DFT results

Calculations on a 2D slab of SnO with RPBE yield an electron affinity of 2.3 eV. With LDA, we obtain for ZnTe (P6422) a transverse speed of sound in a polycrystal of 2.208 km/s and an elastic Debye temperature of 251.4 K. In the lab, ZnTe (F-43m) shows a Debye temperature of 223.2 K (0 K value from elastic constants). Calculations on M'-type TaYO4 (uniaxial strain ε = +0.5% along [010]) with PET-OMAD-S (machine-learned potential) yield an energy relative to the unstrained cell of 0.137 meV/atom and a uniaxial stress, positive in tension of 0.705 GPa. With PET-OMAD-S (machine-learned potential), we obtain for Co3NiSi8 (R-3m) (at 10 GPa) a volume of 12 Å³/atom. Calculations on CuTa2 (P4/mmm) with r²SCAN yield a density of states within about 0.2 eV of the Fermi level of 0.554 states/eV per atom and a mean Fermi velocity of 4.950 10⁵ m/s. With GGA-PBEsol, we obtain for GaInAsSb (Pm) (-3% equibiaxial strain in (010)) a lattice constant a of 7.249 Å, a lattice constant b of 4.421 Å, a lattice constant c of 10.26 Å, a density of 5.779 g/cm³, a mean distance to the nearest neighbour of 2.523 Å and a shortest distance from As to its first shell of neighbours of 2.414 Å. With GW (G₀W₀@PBE), we obtain for GaAl2N3 (P3m1) a calculated smallest direct gap of 4.214 eV. When GaAl2N3 (alloy, P63mc) is measured, the band gap is 4.87 eV (film, optical transmittance and reflectance). With Tersoff (force field), we obtain for Ge3Si2 (R3m) (-2.4% biaxial strain in the (0001) plane) an energy relative to the unstrained cell of 15.89 meV/atom and a mean in-plane stress, positive in tension of -5.077 GPa. Calculations on ScGaN2 (R-3m) (-1% biaxial strain in the (0001) plane) with HSE yield a calculated smallest direct gap of 4.227 eV. Calculations on MnIr (P4/mmm) (+2.4% equibiaxial strain in (001)) with GGA-PBE yield a magnetic moment of 0.0 μB/atom. Calculations on CuCo2S4 (Fd-3m) with r²SCAN yield a volume of 15 Å³/atom. As measured, it has a volume of 15.14 Å³/atom (diffraction). Calculations on a 2D slab of GeSSe (biaxially strained in plane by +1.6%) with GGA-PBEsol yield a mean distance to the nearest neighbour of 2.480 Å, a height between the outermost atoms of 2.867 Å, a shortest distance from S to its first shell of neighbours of 2.452 Å and a longest distance from S to its first shell of neighbours of 2.452 Å. Calculations on CrYO3 (Pnma) with PBE+U yield a magnetic moment of 0.0 μB/atom. With GGA-PBEsol, we obtain for GeSiO4 (P2) a lowest optical phonon at the zone centre (negative if imaginary) of 62.13 cm⁻¹, a mean electronic relative permittivity of 2.816 and a long-wavelength refractive index (mean over directions) of 1.678. With r²SCAN, we obtain for Mo2ZrN3 (P6_322) (-1.2% equibiaxial strain in (11-20)) a density of states within about 0.4 eV of the Fermi level of 0.392 states/eV per atom. With LDA, we obtain for CoMn4Li7O12 (C2) (+1% equibiaxial strain in (001)) (remark: not the ground state) a largest spin moment on one atom of 3.282 μB. With GGA-PBE, we obtain for hcp Zn a volume of 15 Å³/atom. When it is measured, the volume is 15.21 Å³/atom (diffraction). With GGA-PBEsol, we obtain for NbTaLi2O6 (R-3) (+1.2% equibiaxial strain in (0001)) a calculated band gap of 2.8 eV. Calculations on Al4PAs2Sb (Pmm2) (with the lattice vectors of Ga4PAs2Sb) with GGA-PBEsol yield a lowest optical phonon at the zone centre (negative if imaginary) of 62.33 cm⁻¹. With GGA-PBEsol, we obtain for Ga3InO6 (R3) (+1.2% equibiaxial strain in (0001)) a lattice constant a of 5.197 Å, a lattice constant c of 13.57 Å, a density of 6.593 g/cm³, a mean distance to the nearest neighbour of 1.968 Å, a shortest distance from Ga to its first shell of neighbours of 1.941 Å and a longest distance from Ga to its first shell of neighbours of 2.114 Å. With GGA-PBEsol, we obtain for Sc2TlP3 (P-6m2) (at 5 GPa) a volume of 19 Å³/atom. Calculations on AlGaSb2 (Cm) with GGA-PBEsol yield a mean distance from the Sb site to its 4 nearest neighbours of 2.659 Å. Calculations on a sheet of CdFeBr4 (on the lattice of MnFeBr4) with GGA-PBE yield a density of states at the Fermi level of 0.766 states/eV per atom, a spin polarisation near the Fermi level of -100 % and a largest spin moment on one atom of 3.451 μB. Calculations on Zr2CO (R-3m) (under 7.5 GPa pressure) with LAK yield a density of states within about 0.2 eV of the Fermi level of 0.268 states/eV per atom and a mean Fermi velocity of 7.275 10⁵ m/s. Calculations on Zr4GeSb7 (Pm) ((001) biaxial strain, ε∥ = +1.6%, ε⊥ = 0) with r²SCAN yield a mean distance to the nearest neighbour of 2.972 Å, a shortest distance from Ge to its first shell of neighbours of 2.821 Å and a longest distance from Ge to its first shell of neighbours of 3.118 Å. With WC, we obtain for ZrNb3N4 (Pm-3m) a calculated band gap of 0.0 eV. With SevenNet-l3i5 (machine-learned potential), we obtain for ScIn3O6 (R3) a shear modulus (Hill average) of 61.17 GPa, a Young's modulus (Hill average) of 162.3 GPa, an elastic constant C11 of 259.6 GPa, an elastic constant C12 of 136.4 GPa, an elastic constant C13 of 105.7 GPa and an elastic constant C33 of 205.5 GPa. Calculations on CuAl (Pmmn) with GGA-PBE (remark: doubtful) yield a mean Fermi velocity of 7.985 10⁵ m/s. With r2SCAN+rVV10, we obtain for NbZrHfSe6 (P3m1) a density of states within about 0.2 eV of the Fermi level of 0.298 states/eV per atom. With PET-MAD-S 1.6 (machine-learned potential), we obtain for MgRu6As2P2 (Amm2) (+1% biaxial strain in the (001) plane) an energy relative to the unstrained cell of 2.749 meV/atom and a mean in-plane stress, positive in tension of 3.054 GPa. With GGA-PBE, we obtain for AuYRb2Cl6 (Fm-3m) a formation energy of -1.7 eV/atom. Calculations on InBiAu2O4 (P-3m1) with GGA-PBEsol yield a formation energy of -0.8 eV/atom.